Compound & Symmetry & Case & Method & Remark & Magnetic moment per atom [μ_B/atom] & lab value \\
\hline
vanadium monoselenide & Cmcm, orthorhombic & +1.5% uniaxial strain along [010] & DFT (PBEsol) & - & 0.00 & - \\
Cl₆MnRh & C2, monoclinic & spins up-up-down & LDA+U & - & 0.17 & - \\
Au₅Co₄ & I4/mmm, tetragonal & - & DFT (r2SCAN) & - & 0.86 & - \\
Al₇CoTa₂Ti₂ & Imm2, orthorhombic & - & DFT (r2SCAN) & - & 0.10 & - \\
CdCo₂In₂MgNi₂ & P-4m2, tetragonal & at 4 GPa & DFT-LDA & - & 0.00 & - \\
FeNa₂O₄Tl & P2/m, monoclinic & - & hybrid DFT (HSE06) & - & 0.00 & - \\
CoF₆K₂ & Fm-3m, cubic & - & hybrid DFT (HSE06) & - & 0.11 & - \\
Ba3Gd2Se6 & I4/mmm & - & DFT (PBEsol) & - & 1.27 & - \\
Fe₆Ni₇Pt & P4/mmm, tetragonal & at 4.5 GPa & BEEF-vdW & - & 1.45 & - \\
Co₃Pt & I4/mmm, tetragonal & -3% uniaxial strain along [001] & AM05 & - & 1.41 & - \\
gadolinium niobate & I4₁/a, tetragonal & +2.4% biaxial strain in the (001) plane & DFT (r2SCAN) & - & 1.17 & - \\
AuNiO₂ & C2/c, monoclinic & on the lattice of AgNiO2 & MS-PBEl & - & 0.32 & - \\
PbMn2F6 & P-31m & - & MS-PBEl & - & 1.11 & - \\
CsCrTe2 & R3m & - & WC & - & 0.75 & - \\
Cr₂S₄Zr & C2/m, monoclinic & spins alternating (010) planes & hybrid DFT (HSE06) & - & 0.00 & - \\
Mn₆PdRu & Pm-3, cubic & - & DFT (PBEsol) & not the ground state & 0.73 & - \\
Cl₆CsMnY & P-31m, trigonal & - & PBEsol+SOC & - & 0.56 & - \\
Cl₁₂ReTe₂ & P-1, triclinic & - & B1WC & - & 0.20 & - \\
Sr3Fe3Si2NbO14 & P321 & spins 120° order & PBEsol+U & - & 0.00 & - \\
C₆Fe₂Y & P6/mmm, hexagonal & on the lattice of YFe2O6 & SCAN+rVV10 & - & 0.63 & - \\
vanadium(III) bromide & C2/m, monoclinic & spins alternating (001) planes & SOGGA11 & - & 0.00 & - \\
Co₃Mn & P-6m2, hexagonal & - & DFT-LDA & - & 0.47 & Co0.75Mn0.25 (alloy, Fm-3m): saturation moment per atom 0.5 μB (magnetisation) \\
LaIrSbO6 & P312 & -4.5% biaxial strain in the (0001) plane, other dimensions held & DFT (PBEsol) & - & 0.11 & - \\
Ge₂MnPdSr & I-4m2, tetragonal & - & DFT (PBEsol) & - & 0.62 & - \\